1T-tin diselenide, (0001) biaxial strain, ε∥ = +2.4%, ε⊥ = 0
functional: revPBE+D3(BJ)
theoretical band-gap energy: 0.22 eV
observed: unstrained SnSe2 (P-3m1): band gap 1.2 eV (300 K, optical absorption)

ZnBi2Te4, free-standing 2D crystal, keeping the MnBi2Te4 lattice
functional: hybrid DFT (HSE06)
theoretical band-gap energy: 1.03 eV

EuPd2Ge2 in #129, -1.5% biaxial strain parallel to (110)
functional: DFT (PBE)
theoretical band-gap energy: 0.00 eV

MgGaTe2I in #10
functional: DFT (PBEsol)
theoretical band-gap energy: 0.00 eV

RhCuAl2 in #123
functional: DFT-LDA
theoretical band-gap energy: 0.00 eV

Ag3In in #65
functional: DFT (r2SCAN)
theoretical band-gap energy: 0.00 eV

MgZnPI, free-standing 2D crystal, uniaxially strained in-plane by +2%, normal to a shortest lattice vector
functional: HSE06@PBE
theoretical band-gap energy: 1.76 eV

BiSbS2I2 in Pmn21, +1.5% uniaxial strain along [100]
functional: GW (G₀W₀@PBE)
theoretical band-gap energy: 2.19 eV

HgTe in P3221
functional: GLLB-SC
theoretical band-gap energy: 1.18 eV
observed: HgTe (phase not stated): band gap 0.0 eV (zero-gap material)

KH3F4 in #167, under uniaxial strain of +1.5% in the [1-100] direction
functional: DFT (PBE)
theoretical band-gap energy: 7.30 eV

Hf2Si3C4Ge in #160, -1.5% biaxial strain parallel to (0001)
functional: rev-vdW-DF2
theoretical band-gap energy: 0.00 eV

Hf2ZrS3Se3 in #156, -1.5% biaxial strain parallel to (0001)
functional: r²SCANh
theoretical band-gap energy: 0.75 eV

Cu3PS2Se2 in #5, shear strain of +4.5% between the [100] and [010] directions
functional: DFT (PBEsol)
theoretical band-gap energy: 0.36 eV

Fe2Co3Au3 in #47, at a pressure of 16 GPa
functional: DFT (PBE)
theoretical band-gap energy: 0.00 eV

zinc-blende aluminum phosphide in #216
functional: HSE06@PBE
theoretical band-gap energy: 2.31 eV
observed: band gap 2.45 eV (300 K, indirect)

ordered GaAs0.5Sb0.5 in #115, at a pressure of 2 GPa
functional: WC
theoretical band-gap energy: 0.00 eV
observed: GaAs0.5Sb0.5 (alloy, F-43m) at ambient pressure: band gap 0.81 eV